Calculated properties

crystal; space group; system; theory; result; expt.
Zn4InGaO7; P63/mmc; -1.2% biaxial strain in the (0001) plane; GGA-PBE; "lattice parameter a 3.290 angstrom; unit-cell parameter c 33.70 angstrom; density 5.865 g cm⁻³; ⟨dNN⟩ 1.998 angstrom; shortest center-to-vertex distance in the Zn coordination polyhedron 1.989 angstrom; longest Zn–neighbour distance in the first coordination sphere 2.009 angstrom"; unstrained Zn4InGaO7 (P63/mmc): a = 3.285, c = 32.906 Å (single crystal, single-crystal XRD)
In₂CTe; #166; pressure: 1 GPa; GGA-PBE; "near-Fermi-level density of states (DOS, window half-width ≈ 0.2 eV) 0.337 states/eV per atom; average vF 7.971 10⁵ m/s"; -
BaCa₃O₄; #12; -; rigid-ion Morse (force field); bulk modulus B 93 GPa; -
WMoS3Se; P3m1; -; PBE+D3(BJ); V/N 17.9 Å³/atom; -
Pb2BiTaO6; Fm-3m; -; HSE06@PBE; theoretical Eg^dir 1.987 eV; -
TiTaO₄; #65; constrained to the YTaO₄ lattice; WC; magnetic moment per atom 0.16 μ_B/atom; -
Al₅As₃Sb₂; #160; -; GGA-PBE; average electron effective mass 0.09 mₑ; -
Ge; -; ultrathin sheet; GFN1-xTB (tight binding); near-Fermi-level density of states (DOS, window half-width ≈ 0.2 eV) 0.086 states/eV per atom; -
Li₃Ga; #225; [111] axis strained by +1%, remaining dimensions unchanged; DFT-LDA; "near-Fermi-level density of states (DOS, window half-width ≈ 0.2 eV) 0.410 states/eV per atom; average vF 7.884 10⁵ m/s"; -
Zn2AsI; R3m; +1% biaxial strain in the (0001) plane; GGA-PBEsol; out-of-plane strain normal to (0001) -0.588 %; -
SnSi₆Ge₇; #146; biaxial ε∥ = +1.6%, (0001) plane; GGA-PBEsol; "strain energy per atom 6.075 meV atom⁻¹; mean biaxial stress (tension positive) 2.713 GPa"; -
akimotoite (MgSiO3); R-3; -; GGA-PBE; V/N 9.1 Å³/atom; volume = 8.75 Å³/atom (diffraction)